Calculated properties

According to PBEsol+D3(BJ), the (010) surface of Na6ZnGe2 (space group C2/m) (7.8 Å film) has a WF of 3.06 eV.

According to PBE, the (110) surface of zinc-blende BN (slab thickness = 5.1 Å) has a surface energy γ of 2.67 J/m2.

According to PET-MAD-S 1.6 (machine-learned potential), a neutral N vacancy (site 2 of 4) in Ge3Si3N8 (space group Imm2) (28-atom cell, from the pure elements) has a formation energy of 2.69 eV.

According to PBEsol+D3, Cd4SnSiO8 (space group P2/m) has a theoretical VBM–CBM gap of 0.63 eV.

According to PET-OMat-S (machine-learned potential), In5Al3As2Sb6 (space group Pm) has a volume of 32.2 Å³/atom.

According to PBE, a Bi substitutional on Ti in Li2TiF6 (space group P4_2/mnm) (site fraction 1/4) has a substitution energy of 7.44 eV.

According to MACE-MPA-0 (machine-learned potential), a neutral Sc-on-Y antisite in Y2Sc2InN5 (space group C2/m) (30 atoms per supercell, pure elements as reference) has a formation energy of -0.41 eV.

According to PBE+SOC, a 2D slab of 2H-WTe2 (space group P6_3/mmc) (4 ML) has a hole effective mass m_h* harmonically averaged over directions of 0.308 m0.

According to PBE, a neutral Cu vacancy in SrCuP (space group P63/mmc) (24-atom cell) has a density of states N(E) averaged over approximately E_F ± 0.4 eV of 0.179 states/eV per atom.

At the SCAN level, a sheet of Mo4TeSeS6 (remark: doubtful) shows an ionization potential of 5.58 eV.

At the PET-OMat-S (machine-learned potential) level, the (11-20) surface of CSi3 (space group R3m) (slab thickness = 9.9 Å) shows a surface energy γ of 0.77 J/m2.

At the PBEsol level, the (110) surface of RbInS2 (space group I-42d) (slab thickness = 5.2 Å) shows a ⟨d_NN⟩ of 2.666 Å, a distance between the top and bottom atomic planes of the slab of 3.793 Å and a shortest interatomic distance of 2.469 Å.

According to r2SCAN, NaHgH3 (space group Pm-3m) has a volume of 12.4 Å³/atom.

At the LDA level, the (001) surface of WMo2Si6 (space group C222) (slab thickness = 13.1 Å) shows a ⟨d_NN⟩ of 2.496 Å, a distance between the top and bottom atomic planes of the slab of 11.00 Å and a shortest interatomic distance of 2.419 Å.

According to PBEsol, the (11-20) surface of TiP-type HfAs (space group P63/mmc) (5.6 Å film) has a ⟨d_NN⟩ of 2.563 Å, a distance between the top and bottom atomic planes of the slab of 4.176 Å and a shortest interatomic distance of 2.510 Å.

When MnCoP (Pnma) is measured, the net moment is 1.01 μB/atom (from the magnetisation). According to PBEsol, MnCoP (space group P-62m) has a magnetic moment per atom of 0.97 μB/atom.

According to PBE0@PBE, the (11-20) surface of ZnSiN2 (space group R3m) (slab thickness = 4.6 Å) has a theoretical VBM–CBM gap of 3.02 eV.

According to PET-OMat-S (machine-learned potential), a Ti substitutional on La in 2H-LaBr2 (space group P6_3/mmc) (site fraction 1/8) (remark: doubtful: it includes the strain energy of another functional's geometry) has a substitution energy of 2.49 eV.

According to r2SCAN, a Nb substitutional on Hf (next to 6 C) in Hf4C3N (space group Pm-3m) (site fraction 1/16) has a density of states N(E) averaged over approximately E_F ± 0.4 eV of 0.188 states/eV per atom.

According to rev-vdW-DF2, MnTiSe3 (space group R3m) (remark: not the ground state) has a heat of formation of -0.73 eV per atom.

At the revPBE level, the (110) surface of rock-salt ScBi (space group Fm-3m) (slab thickness = 6.3 Å) shows a density of states N(E) averaged over approximately E_F ± 0.2 eV of 0.636 states/eV per atom.

At the RPBE level, a Bi substitutional on Sn in SnGe2O6 (space group C2) (site fraction 1/4) (remark: doubtful: it includes the strain energy of another functional's geometry) shows a substitution energy of 2.11 eV.

At the PBE level, the (110) surface of chalcopyrite CdGeAs2 (space group I-42d) (slab thickness = 6.4 Å) shows an electron affinity (EA) of 4.61 eV.

In the lab, B (phase not stated) shows a work function of 4.5 eV (photoelectric). At the TPSS level, the (0001) surface of α-B (space group R-3m) (8.3 Å film) shows a WF of 4.84 eV.